Computed values

According to PBEsol, rhombohedral ordered LiTa$_{0.5}$Nb$_{0.5}$S$_{3}$ (R-3) has a lattice constant a of 6.217 Å, a lattice constant c of 16.52 Å, a density of 4.325 g/cm³, a mean distance to the nearest neighbour of 2.430 Å, a shortest distance from Li to its first shell of neighbours of 2.480 Å and a longest distance from Li to its first shell of neighbours of 2.636 Å.
According to PBEsol0, rhombohedral HfNCl (R-3m) ((0001)-plane biaxial strain: +1.6%) has a calculated smallest direct gap of 4.234 eV. In experiments on unstrained HfNCl (R-3m), the smallest direct gap is 4.0 eV (powder, optical spectroscopy).
At the PBE+D3(BJ) level, VSnS4 (P-3m1) shows a calculated band gap of 0.00 eV.
According to r²SCAN, rhombohedral NbTaCSi (R3m) (external pressure of 2.5 GPa) has a lattice constant a of 3.156 Å, a lattice constant c of 19.42 Å, a density of 9.339 g/cm³, a mean distance to the nearest neighbour of 2.311 Å, a shortest distance from Nb to its first shell of neighbours of 2.183 Å and a longest distance from Nb to its first shell of neighbours of 2.183 Å.
At the PBE level, a sheet of Bi2Sb4Te9 shows a mean electron mass of 0.09 m_e.
According to PBE+D3(BJ), α-cristobalite GeO$_{2}$ has a volume of 14.3 Å³/atom. Experiment gives GeO2 (P42/mnm) a volume of 9.26 Å³/atom (diffraction).
According to MACE-MPA-0 (machine-learned potential), hexagonal W$_{3}$Mn$_{3}$Pt$_{2}$ (P-6m2) has a bulk modulus of 189 GPa.
According to PBE, NaCl-type HfC ((001)-plane biaxial strain: -0.8%) has a lowest optical phonon at the zone centre (negative if imaginary) of 413.9 cm⁻¹.
According to PBE, Hf4Zr3Mn (Pmm2) has a net moment of 0.44 μB/atom.
According to PBE, monoclinic BiFe$_{2}$SbO$_{6}$ (Cm) ((100)-plane biaxial strain: +1%) has a longest distance from Sb to its first shell of neighbours of 2.085 Å and a strain normal to the (100) plane of -0.213 %.
According to PET-OMat-S (machine-learned potential), Mn2SiMoO7 (Cm) has a volume of 13.1 Å³/atom.
According to PBE, orthorhombic ordered MgS$_{0.6}$Se$_{0.2}$Te$_{0.2}$ (Imm2) has a mean electron mass of 0.25 m_e.
According to PBE, orthorhombic ordered Mg$_{0.5}$Zn$_{0.5}$O (Pmn2$_{1}$) ((001)-plane biaxial strain: -0.8%) has a lattice constant a of 3.276 Å, a lattice constant b of 5.628 Å, a lattice constant c of 5.283 Å, a density of 4.149 g/cm³, a mean distance to the nearest neighbour of 1.983 Å and a shortest distance from Mg to its first shell of neighbours of 1.978 Å.
At the PBE level, monoclinic Mn$_{4}$Ir$_{3}$RhSi$_{4}$ (Pm) shows a shortest distance from Ir to its first shell of neighbours of 2.351 Å and a longest distance from Ir to its first shell of neighbours of 2.439 Å.
At the PBEsol level, tetragonal SrHg$_{2}$PAs (P4mm) shows an energy of formation of -0.28 eV/atom.
According to HSE06, Na2AgBi3S6 (C2/m) (+1% biaxial strain in the (001) plane, other dimensions held) (remark: doubtful: the step to a band edge, which was taken from another method's bands, may not hold here) has a calculated band gap of 1.56 eV.
According to SevenNet-l3i5 (machine-learned potential), Cs2NaCoF6 (R-3m) (+0.5% biaxial strain in the (0001) plane) has a volume of 17.4 Å³/atom.
According to PW91, Y3Sc2GaN6 (P3m1) (+1.6% biaxial strain in the (11-20) plane) has a calculated smallest direct gap of 0.817 eV.
According to HSE03, tetragonal SrPbTi$_{2}$O$_{6}$ (I4mm) (-2.25% axial strain in the [001] direction) has a calculated smallest direct gap of 3.196 eV.
According to PET-OMat-S (machine-learned potential), hexagonal Cr$_{2}$Nb$_{3}$N$_{5}$ (P-6m2) has a shear modulus (Hill average) of 156.4 GPa, a Young's modulus (Hill average) of 391.3 GPa, an elastic constant C11 of 478.1 GPa, an elastic constant C12 of 132.1 GPa, an elastic constant C13 of 116.7 GPa and an elastic constant C33 of 692.2 GPa.
At the PET-OMat-S (machine-learned potential) level, tetragonal CuZnS$_{2}$ (P-4m2) (remark: without LO-TO splitting) shows a top optical phonon of 300 cm-1.
According to r²SCAN, Ni2SiAs (Pmn21) (on the lattice of Ni2GaAs) has a calculated band gap of 0.00 eV.
At the PBEsol level, orthorhombic ordered AlP$_{0.5}$As$_{0.25}$Sb$_{0.25}$ (Pmm2) ((010)-plane biaxial strain: -1%) shows a volume of 22.7 Å³/atom.
At the PBE level, tetragonal CsLiCaF$_{4}$ (P4/mmm) shows a volume of 21.0 Å³/atom.